DFT results

BLYP predicts that VCr3 (space group No. 225) has a volume of 12 Å³ per atom.
MACE-MPA-0 (machine-learned potential) predicts that HfNbO4 (space group No. 115) has a volume of 11 Å³ per atom.
SevenNet-l3i5 (machine-learned potential) gives Mg2ZnCd3O6 (space group Cm) a volume of 15 Å³ per atom.
SevenNet-l3i5+D3(BJ) (machine-learned potential) predicts that Si2GeO6 (space group No. 21) has a volume of 15 Å³ per atom.
GGA-PBE gives ordered AlAs0.5Sb0.5 (space group No. 25) a volume of 27 Å³ per atom.
PET-OMAD-S (machine-learned potential) predicts that SiGe2N4 (space group No. 11) has a volume of 12 Å³ per atom.
r²SCAN gives YLaSi2O7 (space group No. 5) a volume of 14 Å³ per atom.
GGA-PBE predicts that Fe4CoNi2 (space group R-3m) has a volume of 12 Å³ per atom.
LDA gives Cs2LiGaHF5 (space group Cm) a volume of 15 Å³ per atom.
GGA-PBEsol gives MgZnCd4O6 (space group Cm) a volume of 15 Å³ per atom.
GGA-PBE gives Al2Ga3As3Sb2 (space group No. 160) a volume of 26 Å³ per atom.
GGA-PBEsol gives YNi4B (space group P6/mmm) a volume of 12 Å³ per atom.
GGA-PBEsol predicts that WTiO4 (space group No. 65) has a volume of 11 Å³ per atom.
GGA-PBEsol gives half-Heusler TiCoSb a volume of 16 Å³ per atom.
MACE-MPA-0 (machine-learned potential) gives Sc3BiO6 (space group No. 146) a volume of 13 Å³ per atom.
MACE-MPA-0 (machine-learned potential) predicts that CaNi2As2 (space group No. 139) has a volume of 17 Å³ per atom.
rigid-ion Morse (force field) predicts that Ruddlesden-Popper Sr2ZrO4 has a volume of 16 Å³ per atom.
In the lab, CsGaS2 (C2/c) shows a volume of 30.83 Å³/atom (diffraction). GGA-PBE predicts that CsGaS2-mC16 has a volume of 33 Å³ per atom.
LDA gives ordered Ge0.5Si0.5O2 (space group No. 4) a volume of 14 Å³ per atom.
In experiments on NdN (Fm-3m), the volume is 16.58 Å³/atom (diffraction). PET-OMat-S (machine-learned potential) gives NdN (space group Fm-3m) a volume of 17 Å³ per atom.
In the lab, TiN (Fm-3m) shows a volume of 9.49 Å³/atom (diffraction). GGA-PBEsol predicts that rock-salt TiN (space group Fm-3m) has a volume of 9 Å³ per atom.
GGA-PBE gives RuCoIrNiSi8 (space group No. 10) a volume of 14 Å³ per atom.
Experimentally, K2NiO2 (I4/mmm) has a volume of 20.06 Å³/atom (diffraction). SevenNet-0+D3(BJ) (machine-learned potential) gives K2NiO2 (space group I4/mmm) a volume of 20 Å³ per atom.
GGA-PBEsol gives In3P2As (space group No. 119) a volume of 26 Å³ per atom.
rVV10 gives VMo3Te5S3 (space group No. 6) a volume of 23 Å³ per atom.
r²SCAN gives InGa2AlAs3N (space group No. 8) a volume of 21 Å³ per atom.
In the lab, CdS (P63mc) shows a volume of 25.12 Å³/atom (diffraction). GGA-PBEsol gives hexagonal CdS a volume of 25 Å³ per atom.
In experiments on TaVO5 (Pnma), the volume is 16.19 Å³/atom (diffraction). PET-OMAD-S+D3(BJ) (machine-learned potential) predicts that TaVO5 (space group P21/m) has a volume of 13 Å³ per atom.
GGA-PBE gives Yb2SeS (space group P4/mmm) a volume of 24 Å³ per atom.
Measurements on MgYGa (P-62m) find a volume of 22.47 Å³/atom (293 K, diffraction). LDA gives MgYGa (space group P-62m) a volume of 21 Å³ per atom.
As measured, BaS3 (P21212) has a volume of 24.16 Å³/atom (diffraction). r²SCAN predicts that BaS3 (space group P-421m) has a volume of 25 Å³ per atom.
GGA-PBEsol gives Ta5NbN3 (space group No. 8) a volume of 13 Å³ per atom.